First-principles data

monoclinic Ga2Al2SnO8 [C2/m]
functional: DFT (r2SCAN)
mean distance from the Sn site to its 6 nearest neighbours: 2.049 Å

tetragonal AlInAs2 [P4/mmm]
functional: PW91
remark: doubtful: it includes the strain energy of another functional's geometry
energy of formation: 0.08 eV/atom

trigonal MgSiNSb [P3m1]
functional: RPBE
volume: 20.7 Å³/atom

tetragonal BaYAgCuO5 [P4mm], -0.5% biaxial strain in the (001) plane
functional: DFT-PBE
volume: 13.9 Å³/atom

t-tellurium
functional: revPBE+D3(BJ)
remark: without LO-TO splitting
top optical phonon: 128 cm-1
expt.: highest zone-centre phonon = 141.1 cm⁻¹ (hexagonal (trigonal) tellurium, Raman)

rock-salt tantalum carbide
functional: DFT-PBEsol
density of states at the Fermi level: 0.319 states/eV per atom
mean Fermi velocity: 9.663 10⁵ m/s

indium phosphide, -0.5% biaxial strain in the (001) plane
functional: Vashishta (force field)
remark: without LO-TO splitting
top optical phonon: 324 cm-1
expt.: unstrained InP (zinc blende (B3), F-43m): highest zone-centre phonon = 306.9 cm⁻¹ (confocal micro-Raman)

LaLuAl2O6 [R32], +3% biaxial strain in the (0001) plane
functional: PBE+D3(BJ)
mean electron mass: 0.40 m_e